ordered In0.5Ga0.5Sb (space group P3m1) was studied in DFT (r2SCAN), where its lattice constant a equals 4.491 Å, its cell parameter along the c axis equals 22.03 Å, its density equals 5.540 g/cm³ and its mean nearest-neighbor separation equals 2.721 Å.
Within hybrid DFT (HSE06), Hg2Zn4S3Se3 (space group P3m1) is found to have a lattice constant a of 4.046 Å, a cell parameter along the c axis of 19.88 Å, a density of 5.865 g/cm³, a mean nearest-neighbor separation of 2.415 Å, a minimum first-shell distance around Zn of 2.336 Å and a maximum first-shell Zn–neighbour separation r_max of 2.480 Å.
In5NAs3Sb (space group R3m) was studied in DFT (r2SCAN), where its lattice constant a equals 4.222 Å, its cell parameter along the c axis equals 52.42 Å, its density equals 5.754 g/cm³, its mean nearest-neighbor separation equals 2.520 Å, its minimum first-shell distance around As equals 2.604 Å and its maximum first-shell As–neighbour separation r_max equals 2.670 Å.
Within DFT (r2SCAN), CoNi2 (space group I4/mmm) is found to have a lattice constant a of 2.446 Å, a cell parameter along the c axis of 10.58 Å, a density of 9.250 g/cm³, a mean nearest-neighbor separation of 2.446 Å, a minimum first-shell distance around Ni of 2.446 Å and a maximum first-shell Ni–neighbour separation r_max of 2.479 Å.
BeZn4SeTe4 (space group Imm2) (under biaxial strain of +1% in the (100) plane) was studied in DFT (r2SCAN), where its lattice constant a equals 4.170 Å, its lattice constant b equals 4.238 Å, its cell parameter along the c axis equals 30.00 Å, its density equals 5.386 g/cm³, its mean nearest-neighbor separation equals 2.554 Å and its minimum first-shell distance around Zn equals 2.502 Å.
Zr2SSe2Te (space group Pm) (uniaxial strain ∥ [001]: +0.8%) was studied in r2SCAN+D3(BJ), where its lattice constant a equals 6.384 Å, its lattice constant b equals 3.800 Å, its cell parameter along the c axis equals 6.634 Å, its density equals 5.159 g/cm³, its mean nearest-neighbor separation equals 2.661 Å and its minimum first-shell distance around Se equals 2.672 Å.
Within DFT (r2SCAN), Sr3STe2 (space group C2/m) is found to have a lattice constant a of 7.921 Å, a lattice constant b of 4.575 Å, a cell parameter along the c axis of 11.28 Å, a density of 4.469 g/cm³, a mean nearest-neighbor separation of 3.211 Å and a mean bond length at the S site for 6-fold coordination of 3.115 Å.
TaVNi6 (space group Cmmm) (uniaxial strain ∥ [100]: +2%) was studied in DFT (r2SCAN), where its lattice constant a equals 5.120 Å, its lattice constant b equals 7.190 Å, its cell parameter along the c axis equals 5.022 Å, its density equals 10.49 g/cm³, its mean nearest-neighbor separation equals 2.477 Å and its minimum first-shell distance around V equals 2.511 Å.
Within DFT (r2SCAN), ordered Ga0.25Al0.75N (space group Amm2) is found to have a lattice constant a of 3.113 Å, a lattice constant b of 6.227 Å, a cell parameter along the c axis of 8.797 Å, a density of 4.025 g/cm³, a mean nearest-neighbor separation of 1.894 Å and a minimum first-shell distance around Ga of 1.937 Å.
Hf2SnSSe5 (space group P3m1) (uniaxial strain ∥ [11-20]: +1.6%) was studied in r2SCAN+D3(BJ), where its lattice constant a equals 3.760 Å, its cell parameter along the c axis equals 18.48 Å, its density equals 6.563 g/cm³, its mean nearest-neighbor separation equals 2.647 Å, its minimum first-shell distance around Sn equals 2.685 Å and its maximum first-shell Sn–neighbour separation r_max equals 2.705 Å.
GaAl2N3 (space group Imm2) (pressure: 3 GPa) was studied in DFT (r2SCAN), where its lattice constant a equals 3.107 Å, its lattice constant b equals 9.320 Å, its cell parameter along the c axis equals 4.389 Å, its density equals 4.331 g/cm³, its mean nearest-neighbor separation equals 1.888 Å and its minimum first-shell distance around N equals 1.875 Å.
Within DFT (r2SCAN), Mn2CoZn (space group P4mm) (pressure: 2.5 GPa) is found to have a lattice constant a of 2.980 Å, a cell parameter along the c axis of 5.895 Å, a density of 7.427 g/cm³, a mean nearest-neighbor separation of 2.511 Å, a minimum first-shell distance around Co of 2.448 Å and a maximum first-shell Co–neighbour separation r_max of 2.980 Å.
Within DFT (r2SCAN), hexagonal-diamond germanium (space group P63/mmc) (under biaxial strain of +0.8% in the (0001) plane) is found to have a lattice constant a of 4.027 Å, a cell parameter along the c axis of 6.581 Å, a density of 5.219 g/cm³, a mean nearest-neighbor separation of 2.465 Å, a minimum first-shell distance around Ge of 2.465 Å and a maximum first-shell Ge–neighbour separation r_max of 2.470 Å. Experimentally, Ge (P63/mmc) has a = 3.986, c = 6.577 Å (nanostructure, synchrotron X-ray diffraction). Experimentally, unstrained Ge (Fd-3m) has a density of 5.4 g/cm³ (single crystal, 298 K).
Sn2Ge2SSe3 (space group Pm) was studied in r2SCAN+rVV10, where its lattice constant a equals 4.536 Å, its lattice constant b equals 3.918 Å, its cell parameter along the c axis equals 11.17 Å, its density equals 5.450 g/cm³, its mean nearest-neighbor separation equals 2.608 Å and its ∠(a, c) of the conventional cell equals 90.32 deg.
Within DFT (r2SCAN), TiNbAl6 (space group Cmmm) is found to have a lattice constant a of 5.412 Å, a lattice constant b of 8.588 Å, a cell parameter along the c axis of 5.412 Å, a density of 3.996 g/cm³ and a mean nearest-neighbor separation of 2.700 Å.
Within hybrid DFT (HSE06), BiMoN3 (space group Cmcm) is found to have a lattice constant a of 3.504 Å, a lattice constant b of 13.46 Å, a cell parameter along the c axis of 6.144 Å, a density of 7.953 g/cm³, a mean nearest-neighbor separation of 1.913 Å and a minimum first-shell distance around Mo of 1.790 Å.
Within DFT (PBEsol), Ba2MgSeO6 (space group Fm-3m) is found to have a lattice constant a of 7.930 Å, a density of 6.312 g/cm³ and a mean nearest-neighbor separation of 2.058 Å.
SrPdIn (space group P-6m2) was studied in DFT (r2SCAN), where its lattice constant a equals 4.638 Å, its cell parameter along the c axis equals 4.421 Å, its density equals 6.228 g/cm³ and its mean nearest-neighbor separation equals 2.943 Å.
Within DFT (r2SCAN), Cs5CuSb2 (space group R-3m) is found to have a lattice constant a of 6.474 Å, a cell parameter along the c axis of 29.58 Å, a density of 4.507 g/cm³, a mean nearest-neighbor separation of 3.355 Å and a mean Sb NN distance of 2.492 Å.
L12 FePd3 (space group Pm-3m) was studied in DFT (r2SCAN), where its lattice constant a equals 3.860 Å, its density equals 10.83 g/cm³, its mean nearest-neighbor separation equals 2.729 Å and its mean bond length at the Pd site for 12-fold coordination equals 2.729 Å. In the lab, FePd3 (Pm-3m) shows a = 3.851 Å (cP4, L1_2 type).
Within DFT (r2SCAN), ordered AlP0.8As0.2 (space group I-4m2) is found to have a lattice constant a of 3.898 Å, a cell parameter along the c axis of 27.55 Å, a density of 2.647 g/cm³, a mean nearest-neighbor separation of 2.381 Å, a minimum first-shell distance around As of 2.432 Å and a maximum first-shell As–neighbour separation r_max of 2.432 Å.
WTiSe3Te (space group P3m1) was studied in rVV10, where its lattice constant a equals 3.462 Å, its cell parameter along the c axis equals 26.78 Å, its density equals 7.122 g/cm³ and its mean nearest-neighbor separation equals 2.639 Å.
Within hybrid DFT (HSE06), NaICl2 (space group C2/c) (under biaxial strain of +2% in the (001) plane) is found to have a lattice constant a of 15.44 Å, a lattice constant b of 4.395 Å, a cell parameter along the c axis of 8.127 Å, a density of 2.790 g/cm³, a mean nearest-neighbor separation of 2.620 Å and a minimum first-shell distance around Na of 2.800 Å.
Within DFT (r2SCAN), ordered In0.5Ga0.5O (space group R-3m) is found to have a lattice constant a of 2.990 Å, a cell parameter along the c axis of 19.60 Å, a density of 7.109 g/cm³, a mean nearest-neighbor separation of 2.064 Å and a mean bond length at the In site for 2-fold coordination of 2.257 Å.